Within HSE06, a Ruddlesden–Popper cesium tetrachlorocadmate(100) slab (13.4 Å film) is found to have a calculated lowest direct bandgap of 4.609 eV.
The (0001) surface of beta-Ge3N4 (space group P63/m) (4.6 Å film) was studied in HSE06@PBE, where its calculated lowest direct bandgap equals 1.614 eV.
a ZnCdMgO₃(010) slab (space group Cm, no. 8) (5.0 Å film) was studied in HSE06@PBE, where its calculated lowest direct bandgap equals 3.245 eV.
an ordered Ga₀.₅Al₀.₅As(010) slab (space group Pmc2₁, no. 26) (6.9 Å film) was studied in PBE0@PBE, where its calculated lowest direct bandgap equals 2.763 eV.
Within HSE06@PBE, stishovite (silica) is found to have a calculated lowest direct bandgap of 7.172 eV. Experiment gives it an optical gap of 8.75 eV (single crystal, 290 K, optical absorption threshold).
Within PBE+D3(BJ), BiSbS3 (space group C2/m) is found to have a calculated lowest direct bandgap of 0.581 eV.
PtSnS₄ (space group Imma, no. 74) was studied in PBE0@PBE, where its calculated lowest direct bandgap equals 2.526 eV.
Within LDA, a sheet of boron nitride (space group P6̄m2, no. 187) (4 layers) is found to have a calculated lowest direct bandgap of 4.272 eV. Experiment gives BN (hexagonal layered, P63/mmc) a smallest direct gap of 6.36 eV (film, 300 K, photocurrent excitation spectroscopy).
Within PBE0, a titanium dioxide-II(100) slab (space group Pbcn, no. 60) (6.8 Å film) is found to have a calculated lowest direct bandgap of 4.943 eV. When bulk TiO2 (anatase, I41/amd) is measured, the smallest direct gap is 3.98 eV (experiment quoted from earlier work).
tetragonal zircon bismuth vanadate (space group I4₁/amd, no. 141) was studied in PW91, where its calculated lowest direct bandgap equals 2.460 eV.
Within LDA, the (111) surface of SnF2 (space group Fm-3m) (16.7 Å film) is found to have a calculated lowest direct bandgap of 3.136 eV.
Within HSE06@PBE, a sheet of 3R-molybdenum disulfide (2 layers) is found to have a calculated lowest direct bandgap of 2.219 eV.
A (010) film of SnBaS₂ (about 12 Å thick, with Pb for the outermost Ba) was studied in LDA, where its calculated lowest direct bandgap equals 1.728 eV.
Within HSE06, a NaCl-type barium sulfide(110) slab (20.2 Å film) is found to have a calculated lowest direct bandgap of 2.596 eV. In the lab, bulk BaS (NaCl type, Fm-3m) shows a smallest direct gap of 3.94 eV (single crystal, 2 K, direct gap at X point).
a TiSiC₂(112̄0) slab (space group P3m1, no. 156) (8.0 Å film) was studied in PW91, where its calculated lowest direct bandgap equals 0.710 eV.
A sheet of orthorhombic arsenic (1 layer) was studied in r2SCAN, where its calculated lowest direct bandgap equals 0.595 eV. In experiments on bulk As (black arsenic, Cmce), the band gap is 0.3 eV (direct, bulk).
a zinc-blende ZnS(110) slab (space group F4̄3m, no. 216) (3.8 Å film) was studied in HSE06+D3(BJ), where its calculated lowest direct bandgap equals 3.988 eV. In experiments on bulk ZnS (zinc-blende, F-43m), the band gap is 3.67 eV (298 K, direct, optical absorption).
Within r2SCAN+D3(BJ), a sheet of gamma-gallium selenide (3 layers) is found to have a calculated lowest direct bandgap of 1.861 eV. Experimentally, GaSe (R3m) has a band gap of 3.5 eV (film, doped, 1 layer, 77 K, Scanning tunnelling spectroscopy).
Within HSE06@PBE, a sheet of 4H-tin disulfide (space group P6₃mc, no. 186) (1 layer) is found to have a calculated lowest direct bandgap of 2.666 eV. Experiment gives bulk SnS2 (CdI2 type (C6), P-3m1) a smallest direct gap of 2.88 eV (direct transition, optical absorption).
Within HSE06, a lanthanum yttrium oxide(112̄0) slab (space group P3̄m1, no. 164) (7.5 Å film) is found to have a calculated lowest direct bandgap of 3.877 eV.
a cubic gallium arsenide(110) slab (16.1 Å film) was studied in rev-vdW-DF2, where its calculated lowest direct bandgap equals 0.743 eV. Experiment gives bulk GaAs (cubic, F-43m) a band gap of 1.42 eV (direct).
Within PBE, the (100) surface of Mg2CaSn2S5 (space group I4/mmm) (8.0 Å film) is found to have a calculated lowest direct bandgap of 1.484 eV.
Within revPBE, a strontium fluoride(001) slab (space group Pnma, no. 62) (14.8 Å film) is found to have a calculated lowest direct bandgap of 6.035 eV.
Within HSE06@PBE, an ordered Mg₀.₅Cd₀.₅S(112̄0) slab (space group P3m1, no. 156) (4.0 Å film) is found to have a calculated lowest direct bandgap of 3.982 eV.
Mg5ZnO6 (space group C2/m) was studied in PBE0@PBE, where its calculated lowest direct bandgap equals 6.484 eV.
a sodium orthovanadate(100) slab (space group I4̄2m, no. 121) (12.5 Å film) was studied in HSE06, where its calculated lowest direct bandgap equals 3.873 eV.
an ordered Mg₀.₅Zn₀.₅O(010) slab (space group Cm, no. 8) (6.6 Å film) was studied in HSE06@PBE, where its calculated lowest direct bandgap equals 3.805 eV. In the lab, Mg0.5Zn0.5O (alloy, P63mc) shows a band gap of 4.5 eV (film).
The (100) surface of HfGeO4 (space group Cmmm) (6.5 Å film) was studied in HSE06@PBE, where its calculated lowest direct bandgap equals 3.150 eV.
ordered Hf₀.₅Zr₀.₅S₂ (space group C2/m, no. 12) was studied in r2SCAN+rVV10, where its calculated lowest direct bandgap equals 1.233 eV.
LiOH (space group P4/nmm) was studied in HSE06@PBE, where its calculated lowest direct bandgap equals 6.185 eV.
AgScP₂S₆ (space group P3̄1c, no. 163) was studied in PBEsol, where its calculated lowest direct bandgap equals 1.820 eV.
Within HSE06@PBE, a lithium nitride hydride(001) slab (space group I4₁/a, no. 88) (9.8 Å film) is found to have a calculated lowest direct bandgap of 2.103 eV.